First-principles data

Crystal & Space group & System & Functional & Remark & Result & experiment \\
\hline
SnSr2S3F2 & #62 & - & HSE06 & - & ΔHf -2.30 eV atom⁻¹ & - \\
NbKO3 & #221 & - & r2SCAN0 & - & bulk elastic modulus 215 GPa & NbKO3 (orthorhombic, Amm2): bulk modulus 143 GPa (300 K, isothermal, Murnaghan fit up to 12 GPa, X-ray diffraction under pressure) \\
As2O5 & P212121 & - & optB88-vdW & - & calculated band gap 1.70 eV & - \\
chalcopyrite-type ZnSiP2 & - & - & HSE06 & - & volume per atom 19.1 A^3/atom & - \\
orthorhombic Sb2Se3 & Pnma & - & HSEsol & - & ΔHf -0.28 eV atom⁻¹ & formation enthalpy -127.7 kJ/mol (298 K) \\
Ba3Bi2TeO9 & P-3c1 & - & HSEsol & - & calculated band gap 3.00 eV & - \\
BiTeI & #156 & structure relaxed with r2SCAN+rVV10 & evGW0 & - & calculated band gap 1.91 eV & band gap 0.38 eV (trigonal layered ambient-pressure phase) \\
Ti3GeC2 & P63/mmc & - & vdW-DF2 & - & volume per atom 13.1 A^3/atom & - \\
hcp Cd & #194 & - & revTPSS & - & a-axis lattice constant 2.962 angstrom; cell length c 5.472 angstrom & a = 2.979, c = 5.618 Å \\
spinel Cr2ZnS4 & - & - & r2SCAN & - & ΔHf -1.08 eV atom⁻¹ & - \\
zinc-blende CuCl & - & - & LDA & - & ωTO(Γ) 190 1/cm & zone-centre TO phonon 181 cm⁻¹ (single crystal) \\
Cs3Sb2Br9 & P-3m1 & - & PBE & - & ΔHf -1.21 eV atom⁻¹ & - \\
Ba5B3O9F & #62 & - & BEEF-vdW & - & volume per atom 16.9 A^3/atom & volume 16.12 Å³/atom (293 K, diffraction) \\
rock-salt NaF & #225 & - & r2SCAN & - & optical dielectric constant 1.82 & electronic permittivity 1.74 \\
Heusler AlVMn2 & - & - & revPBE & - & spin magnetic moment μS on the manganese atom 1.46 μB; spin magnetic moment μS on the vanadium atom 0.85 μB & ordered moment 1.5 μB (L21, for Mn, 298 K, neutron powder diffraction), ordered moment 0.9 μB (for V, by neutron diffraction) \\
hexagonal CuSe & - & - & PET-OMATPES (a learned potential that was trained on r2SCAN), at its own relaxed structure and not DFT's & - & ΔHf -0.18 eV atom⁻¹ & formation enthalpy -39.5 kJ/mol (298 K) \\
layered LiVO2 & R-3m & - & r2SCAN+U & - & volume per atom 8.9 A^3/atom & - \\
chalcopyrite-type SnZnP2 & - & r2SCAN-optimized structure & HSE06 & on the structure from r²SCAN & optical dielectric constant 9.71 & electronic permittivity 8.08 (chalcopyrite, 300 K) \\
BiAgP2Se6 & #148 & - & PBEsol & - & a-axis lattice constant 6.605 angstrom; cell length c 39.924 angstrom & a = 6.644, c = 39.636 Å (powder X-ray diffraction) \\
argyrodite-type Ag7AsS6 & - & - & PBE & - & a-axis lattice constant 10.630 angstrom & a = 10.475 Å (diffraction) \\
zircon-type VCeO4 & - & - & PBE+U & - & G (polycrystalline average) 40.3 GPa; polycrystalline elastic modulus E 106 GPa; ν_iso 0.314; elastic stiffness coefficient c11 170 GPa; elastic stiffness coefficient c12 13.1 GPa; elastic stiffness coefficient c13 67.2 GPa & - \\
fluorite CaF2 & - & - & r2SCAN & - & low-frequency dielectric constant 7.3 & static permittivity 6.81 (fluorite, at 1 MHz) \\
zircon-type VDyO4 & - & - & HSEsol & 4f levels left out & calculated smallest valence-to-conduction band separation at the same k-point 4.58 eV & optical gap 3.72 eV (roughly, at an unstated temperature, by diffuse reflectance, on a polycrystal) \\
marcasite-type RuSb2 & - & - & B3LYP & - & Debye temperature TD 365 K & Debye temperature 359 K (single crystal, calorimetric, specific heat) \\
Pb2RbCl5 & #14 & - & HSE06, corrected for spin-orbit coupling & - & calculated band gap 4.05 eV & band gap 4.83 eV (monoclinic) \\
AuEuSb & #194 & - & revPBE+D3 & - & spin magnetic moment μS on the europium atom 6.82 μB & - \\
L12 ScAl3 & Pm-3m & - & PET-MAD (a learned potential that was trained on r2SCAN), at its own relaxed structure and not DFT's & - & volume per atom 17.2 A^3/atom & - \\
FeB-type HfSi & - & - & r2SCAN & - & volume per atom 16.9 A^3/atom & volume 16.97 Å³/atom (diffraction) \\
K2SiO3 & #14 & - & r2SCAN & - & ΔHf -2.54 eV atom⁻¹ & K2SiO3 (phase not stated): formation enthalpy -365.9 kcal/mol (298 K) \\
D022 Al3Nb & - & - & vdW-DF-cx & - & volume per atom 15.8 A^3/atom & - \\
1T-HfTe2 & #164 & - & HSE06+D3 & - & ΔHf -0.99 eV atom⁻¹ & - \\
Lu & #194 & - & r2SCAN+rVV10 & - & G (polycrystalline average) 37.2 GPa; polycrystalline elastic modulus E 89.2 GPa; ν_iso 0.199; elastic stiffness coefficient c11 102 GPa; elastic stiffness coefficient c12 34.4 GPa; elastic stiffness coefficient c13 17.4 GPa & shear modulus 27.2 GPa (single crystal, Hill average of measured single-crystal constants), Young's modulus 68.6 GPa (CRC handbook value), Poisson's ratio 0.261 (hcp, 300 K), C11 86.2 GPa (295 K, measured values compiled by Hearmon), C12 32 GPa (single crystal), C13 28 GPa (hcp, single crystal, 300 K, adiabatic) \\